compound, symmetry, case, method, remark, result, observed
GdAlO3 perovskite, Pnma, -, BEEF-vdW, -, formation enthalpy -3.30 eV/atom, "formation enthalpy -1785 kJ/mol (perovskite, 298 K)"
Na2MoO4, Fd-3m, -, AM05, -, volume per atom 13.8 Å³/atom, "volume 13.50 Å³/atom (298 K, diffraction)"
cesium vanadium trioxide, Pbcm, -, r2SCAN, -, calculated Eg^dir 3.49 eV, -
BaV₂O₅(SeO₃), Pnma, -, revPBE+D3, -, lattice parameter a 14.000 Å; b-axis lattice constant 5.417 Å; lattice constant c 9.072 Å, "a = 13.929, b = 5.379, c = 8.985 Å (296 K, diffraction, on the paper's own axes)"
Ag5IO6, R-3c, -, RPBE, -, formation enthalpy -0.04 eV/atom, -
monoclinic gallium sesquioxide, -, -, rev-vdW-DF2, -, calculated Eg^dir 2.13 eV, "smallest direct gap 4.9 eV (β, ARPES)"
beta-RuP4, P-1, -, PBEsol, -, formation enthalpy -0.53 eV/atom, -
scheelite-type strontium molybdate(VI), -, -, PBE+U, -, electronic part of the relative permittivity (εel) 3.57, -
tricopper nitride, Pm3̄m, -, PBE+D3, the highest polar mode's, TO phonon frequency at Γ 668 cm^-1, -
delta-molybdenum mononitride, P6₃mc, -, BEEF-vdW, -, formation enthalpy -0.32 eV/atom, MoN (phase not stated): formation enthalpy -70 kJ/mol
CsBi3Se5, Pnma, on the r2SCAN+rVV10 structure, CAM-B3LYP, -, calculated band-gap energy 3.78 eV, -
B1 lithium bromide, -, -, "PET-MAD, Reuss's bound at 300 K, on a structure that the potential relaxed and DFT didn't", -, bulk elastic modulus 24 GPa, "bulk modulus 24.27 GPa (NaCl structure, Murnaghan fit to 45 kbar, piston displacement compression)"
pyrochlore KOs₂O₆, -, -, revTPSS, -, site-resolved spin magnetic moment of Os 0.00 Bohr magnetons, -
chalcopyrite lithium gallium ditelluride, -, -, revPBE, -, calculated Eg^dir 1.58 eV, band gap 2.31 eV (chalcopyrite)
CsAg5Te3, P42/mnm, -, MS2, -, lattice parameter a 14.591 Å; lattice constant c 4.506 Å, "a = 14.67, c = 4.6 Å"
bismuth orthogermanate, I4̄3d, -, AM05, -, elastic stiffness constant C33 108 GPa; elastic stiffness constant C44 41.0 GPa; elastic stiffness constant C66 41.0 GPa, "C44 43.6 GPa (single crystal, 298 K)"
FeTe₂O₅Br, P2₁/c, -, PBEsol, -, site-resolved spin magnetic moment of Fe 3.58 Bohr magnetons, "ordered moment 4.02 μB (single crystal, for Fe, amplitude of incommensurate modulated moment, combined 1.8 K and 5 K data, neutron diffraction)"
ScCu₂, I4/mmm, -, PBE0, -, volume per atom 15.2 Å³/atom, -
C15 TmPt₂, -, -, r2SCANh, 4f moments left out, magnetization M 0.00 μB/atom, -
tin hexaselenohypodiphosphate, P2₁/c, -, r2SCAN+D3, -, formation enthalpy -0.29 eV/atom, -
alpha-cuprous azide, -, -, LAK, -, volume per atom 13.7 Å³/atom, -
barium boride, Pm3̄m, -, rev-vdW-DF2, -, shear modulus (isotropic average) 134 GPa; polycrystalline Young's modulus E 309 GPa; isotropic Poisson's ratio 0.156; elastic stiffness constant C11 393 GPa; elastic stiffness constant C12 28.0 GPa; elastic stiffness constant C13 28.0 GPa, Young's modulus 385.4 GPa (293 K)
KI, Fm-3m, -, BEEF-vdW, -, longitudinal sound velocity 2.62 km s⁻¹; shear-wave speed 1.48 km s⁻¹; θ_Debye 132 K, "longitudinal speed of sound 2.623 km/s, transverse speed of sound 1.375 km/s (rock salt, single crystal, 300 K, Hill average of single-crystal constants, ultrasonic pulse), Debye temperature 132 K (cubic)"
CuCrO2, R-3m, -, HSE06+D3, -, bulk elastic modulus 180 GPa, "bulk modulus 156 GPa (delafossite, rhombohedral, powder, high-pressure XRD)"